We ran r2SCAN on LaMnFeGaGe (Imm2) and found that its bulk modulus B0 is 83 GPa.
We ran r2SCAN on orthorhombic Cu4IrO4 (Pmm2) (remark: the magnetic order is undecided) and found that its net magnetic moment μ is 0.0 μ_B/atom.
When trigonal NTiY (P-3) is calculated with r2SCAN, the ΔHf is -1.3 eV per atom.
When orthorhombic Ga2Ir2Th3 (Immm) is calculated with r2SCAN, the theoretical density is 12.48 g/cm³, the E_coh is 6.27 eV per atom and the N(EF) is 0.679 per eV per atom.
When Ta2NbO8 (P-1) is calculated with r2SCAN, the modulus of rigidity (G) is 65 GPa and the Young's modulus of elasticity is 176 GPa.
When hexagonal BrClGd (P6_3mc) is calculated with r2SCAN+rVV10, the volume is 28 Å³/atom.
We ran r2SCAN+rVV10 on orthorhombic O4SiZn2 (Pmn2_1) (no spin) and found that its volume is 12 Å³/atom. In the lab, O4SiZn2 (R-3) shows a volume of 12.42 Å³/atom (diffraction).
When orthorhombic CdGa2Sb2Te (Imm2) is calculated with HSE06 with spin-orbit coupling, the offset of the lowest direct bandgap above the fundamental bandgap (HSE06 hybrid functional with spin–orbit interaction) is 0.00 eV and the SOC-induced band gap narrowing (HSE06) is 0.24 eV.
When Ge2SiO6 (Pbcn) is calculated with HSE06, the elastic modulus E at the HSE06 level is 434 GPa, the modulus of rigidity (G) is 173.7 GPa and the Heyd–Scuseria–Ernzerhof (HSE06) bulk modulus B is 289 GPa.
We ran r2SCAN on chalcopyrite ZnGeP2 (I-42d) and found that its theoretical density is 4.17 g/cm³, its decomposition energy ΔEd (compound minus competing phases) is -40 meV/atom and its E_coh is 3.32 eV per atom. Measurements on it find a density of 4.17 g/cm³ (chalcopyrite).
We ran r2SCAN on monoclinic Se4Sr2Zr (P2_1/c) and found that its volume is 28 Å³/atom.
When hexagonal Cm (P6_3/mmc) is calculated with r2SCAN, the theoretical density is 13.08 g/cm³, the decomposition energy ΔEd (compound minus competing phases) is 5 meV/atom, the E_coh is 3.78 eV per atom and the N(EF) is 1.16 per eV per atom.